DFT results

MgZn2S3 in Cc, no. 9, +1.8% shear strain between [001] and [010] | LDA | hole effective mass (harmonic mean over directions): 0.493 m_e | energy difference ΔE with respect to the unstrained lattice: 0.674 meV/atom | shearing stress: 0.609 GPa
gamma-copper(I) bromide | revTPSS | hole effective mass (harmonic mean over directions): 0.503 m_e; vs experiment: hole mass = 1.4 m_e (from emission band temperature shift, exciton-electron collision emission)
In2Ga4Se3S3, two-dimensional crystal, +1.5% uniaxial strain along a shortest lattice vector | PBE | conduction-band effective mass: 0.21 m_e
strontium iron niobate in P4/mmm, no. 123 | r2SCAN | volume per atom: 12.7 Å^3/atom
In3Al2As2Sb3 in R3m, no. 160, +1% biaxial strain in the (0001) plane | PBE | volume per atom: 31.5 Å^3/atom
cubic perovskite lithium tantalate | r2SCAN | calculated VBM–CBM gap: 2.82 eV; vs experiment: LiTaO3 (R3c): band gap = 4.8 eV (powder, UV-vis diffuse reflectance)
Cr2Si in P-3m1, no. 164 | PET-OMat-S (machine-learned potential) | volume per atom: 12.0 Å^3/atom
rock salt zinc oxide in Fm-3m, no. 225 | PBEsol | shear modulus (VRH average): 69.27 GPa | VRH Young's modulus: 185.0 GPa | elastic stiffness constant C12: 151.9 GPa | elastic stiffness constant C44: 83.10 GPa | Poisson's ratio (Voigt–Reuss–Hill average): 0.335; vs experiment: ZnO (P63mc): shear modulus = 45.6 GPa (ceramic, pore-free), Young's modulus = 122 GPa (single crystal); ZnO (zincite, P63mc): Poisson's ratio = 0.357 (polycrystal, 298 K, 99% dense, ultrasonic interferometry)